crystal	space group	system	theory	remark	result	observed
ScAgSe2	P3m1, #156	-	HSE06	-	cell length a 3.955 Å; lattice constant c 7.082 Å; density 5.380 g cm⁻³; average nearest-neighbor distance 2.641 Å; shortest Ag nearest-neighbor distance 2.560 Å	ScAgSe2 (orthorhombic, AgErSe2 type, P212121): density = 5.33 g/cm³ (X-ray density)
V6Al2C	Immm	-	SevenNet-0 (machine-learned potential)	doubtful	shear modulus (VRH average) 50.97 GPa; isotropic Young's modulus in the Voigt–Reuss–Hill (VRH) scheme 141.1 GPa; polycrystalline Poisson's ratio ν (Hill average) 0.384; polycrystalline P-wave velocity 7.182 km/s; aggregate shear-wave velocity V_S 3.116 km/s; Θ_D (elastic) 445.0 K	-
Rh2MnIn	P4/mmm, #123	parallel magnetic moments	HSE06	-	magnetic moment 1.21 μB per atom	-
In2BiSb	P21/m	+1.5% biaxial strain in the (100) plane	HSE12s	-	DOS within ~0.2 eV of E_F 0.229 states/eV per atom	-
TaRhAu	I4mm	-2.4% biaxial strain in the (001) plane	PBEsol	-	calculated bandgap 0.00 eV	-
CoCu3Ni3	Imm2, #44	-	PET-OMat-S (machine-learned potential)	-	average volume per atom 11.2 Å^3/atom	-
L12 TiAl3	Pm-3m	+1.5% biaxial strain in the (001) plane, other dimensions held	r²SCAN	-	DOS within ~0.2 eV of E_F 0.567 states/eV per atom; mean magnitude of the group velocity on the Fermi surface 5.319 10⁵ m/s; strain energy per atom 5.698 meV atom⁻¹; average in-plane normal stress (+ tensile, − compressive) 3.928 GPa	-
Ge2BiSbSe6	Cm, #8	-	PET-MAD-S 1.6 (machine-learned potential)	-	shear modulus (VRH average) 15.87 GPa; isotropic Young's modulus in the Voigt–Reuss–Hill (VRH) scheme 41.99 GPa; polycrystalline Poisson's ratio ν (Hill average) 0.323; polycrystalline P-wave velocity 3.129 km/s; aggregate shear-wave velocity V_S 1.600 km/s; Θ_D (elastic) 181.4 K	-
GdAgOSe	P4/nmm, #129	+1.5% biaxial strain parallel to (001)	PET-OMat-S+D3(BJ) (machine-learned potential)	-	strain energy per atom 3.940 meV atom⁻¹; average in-plane normal stress (+ tensile, − compressive) 2.244 GPa	-
C12H7NO3	P-1, #2	-	rVV10	-	average volume per atom 9.6 Å^3/atom	volume = 10.20 Å³/atom (293 K, diffraction)
Sr2Ni2As2N	C2/m	-	r2SCAN+rVV10	-	DOS within ~0.2 eV of E_F 0.573 states/eV per atom	-
CsCl-type ruthenium monoaluminide	-	-	r²SCAN	-	cell length a 2.982 Å; density 8.017 g cm⁻³; average nearest-neighbor distance 2.583 Å; d_min(Ru–first shell) 2.583 Å; maximum first-shell bond length around ruthenium 2.583 Å	a = 2.992 Å (quoted from Fleischer et al.), density = 7.95 g/cm³ (B2)